Calculated properties

Formula; Space group; Case; Functional; Remark; Result; experiment
AuCu₂Sn₃; C2/m; (110) facet, film 8.2 angstroms in thickness; PBEsol; -; D(E) averaged from about 0.2 eV below to about 0.2 eV above EF 0.464 states/eV per atom; -
GaAlAs2; Cm; neutral As-on-Ga antisite (site 3 of 3), 36-atom cell, from the pure elements; PBEsol; -; defect formation energy 1.92 eV; -
LiAg; R3̄m; (101̄0) facet, film 5.9 angstroms in thickness; PBEsol; -; WF 3.75 eV; -
SnSe₂; Fd3̄m; -; PBE; -; "unit cell dimension a 11.06 angstrom; mass per unit volume 5.430 g/cm³; average nearest-neighbor distance 2.752 angstrom; separation of the closest pair of atoms 2.752 angstrom"; SnSe2 (trigonal, P-3m1): density 6.01 g/cm³
Ru₂FePb; Fm3̄m; (110) facet, film 6.6 angstroms in thickness; r²SCAN; -; net spin moment 1.33 μB/atom; -
WMo6; C2/m; -; PET-MAD-S 1.6 (machine-learned potential); without LO-TO splitting; top zone-centre optical mode 215 cm-1; -
quaternary Heusler VFeCoAl; F-43m; (110) surface, 4.0 Å film; PBEsol; -; WF 4.72 eV; -
TiNb₂CN₂; Imm2; (010) facet, film 6.5 angstroms in thickness; optB88-vdW; -; D(E) averaged from about 0.2 eV below to about 0.2 eV above EF 0.397 states/eV per atom; -
ordered In₀.₁₂₅Ga₀.₈₇₅Se; P4̄2m; -; PET-OMat-S (machine-learned potential); -; max. Γ phonon freq. (computed cell) 256.3 cm-1; -
TiGeSi; Imm2; (010) facet, film 5.2 angstroms in thickness; r²SCAN; -; WF 4.20 eV; -
Ba4SnPb3S8; P1; -; PET-OMat-S (machine-learned potential); -; heat of formation -1.32 eV/atom; -
rutile (TiO₂); -; -; HSE03; -; computed E_gap 3.14 eV; band gap 3.05 eV (rutile, approximate)
Mg₃Hg₂ZnS₆; P3m1; -; PBE; -; "unit cell dimension a 4.074 angstrom; c-axis lattice parameter 19.89 angstrom"; -
Ge3Si3N8; C2; S substituting for N (site 2 of 4), 1 in 16; MACE-MPA-0+D3(BJ) (machine-learned potential); -; substitution energy E_sub 2.19 eV; -
AuCuIn₂; P3̄m1; (101̄0) facet, film 10.9 angstroms in thickness; PBEsol; doubtful; D(E) averaged from about 0.2 eV below to about 0.2 eV above EF 0.412 states/eV per atom; -
GaBi; P4/nmm; (100) facet, film 9.3 angstroms in thickness; PBE; -; surface energy per unit area 0.39 J/m2; -
ordered Hf₀.₇₅Zr₀.₂₅N; Pm3̄m; neutral Zr vacancy, 32 atoms per supercell, pure elements as reference; PET-OMAD-S (machine-learned potential); -; defect formation energy 2.85 eV; -
ordered W₀.₅Mo₀.₅N; P3m1; substitutional Ti on the Mo site, 1 of 9 replaced; PBEsol; -; D(E) averaged from about 0.4 eV below to about 0.4 eV above EF 0.654 states/eV per atom; -
HInO₂; Pmn2₁; (100) facet, film 6.5 angstroms in thickness; PBE0@PBE; -; computed lowest direct band-gap energy E_dir 4.348 eV; HInO2 (Pmn21): optical gap 3.7 eV (at an unstated temperature, by diffuse reflectance, on a powder)
rhombohedral Sb; R-3m; (11-20) surface, 8.7 Å film; PBE; -; "average nearest-neighbor distance 2.892 angstrom; distance between the top and bottom atomic planes of the slab 6.344 angstrom; separation of the closest pair of atoms 2.870 angstrom"; -
Hf3Zr; Imm2; -; PET-OMAD-S (machine-learned potential); -; bulk modulus B 95 GPa; -
AlBN₂; P3m1; substitutional Ge on the Al site, 1 of 9 replaced; PBEsol; -; "unit cell dimension a 2.843 angstrom; c-axis lattice parameter 4.713 angstrom; average nearest-neighbor distance at the 4-coordinate dopant site 1.852 angstrom; relative change in volume per atom 0.473 %"; -
SeS₁₁; C2; -; r2SCAN+rVV10; doubtful: it includes the strain energy of another functional's geometry; mixing enthalpy (reference states: Se and S, both in space group P3121) 9.582 meV atom⁻¹; -
AuGaS₂; R3m; two-dimensional (2D) nanosheet, 4 layers thick; PBEsol+D3(BJ); -; D(E) averaged from about 0.2 eV below to about 0.2 eV above EF 0.241 states/eV per atom; -
BaSbCl; Cc; -; PET-OMAD-S (machine-learned potential); -; frequency of the lowest Γ-point optical mode (negative values denote imaginary frequencies) 25.17 cm-1; -
ZnTe; F4̄3m; neutral Te vacancy, cell size N_atoms = 32; PBE; -; "average outward movement of the atoms coordinating the defect site -0.087 angstrom; max. displacement of host atoms 1.233 angstrom"; -
SnGeSi; P3m1; -; PBEsol+D3(BJ); -; D(E) averaged from about 0.4 eV below to about 0.4 eV above EF 0.075 states/eV per atom; -
MoPt; -; (100) surface slab, thickness ≈ 11 Å, indexed as {0001} in the underlying hexagonal cell; PBE; -; D(E) averaged from about 0.2 eV below to about 0.2 eV above EF 0.953 states/eV per atom; -
B2 ScAl; -; substitutional In on the Al site, 1 of 16 replaced; PBE; -; substitution energy E_sub 0.24 eV; -
CoMoS₂Se₂; Cm; -; LDA; -; D(E) averaged from about 0.2 eV below to about 0.2 eV above EF 0.638 states/eV per atom; -
KSbS₂; C2/c; (001) facet, film 5.9 angstroms in thickness; HSE06@PBE; -; CBM depth below vacuum 3.17 eV; -
Hg3Zn3SeTe5; P3m1; -; PBEsol; -; computed HOMO-LUMO gap 0.000 eV; -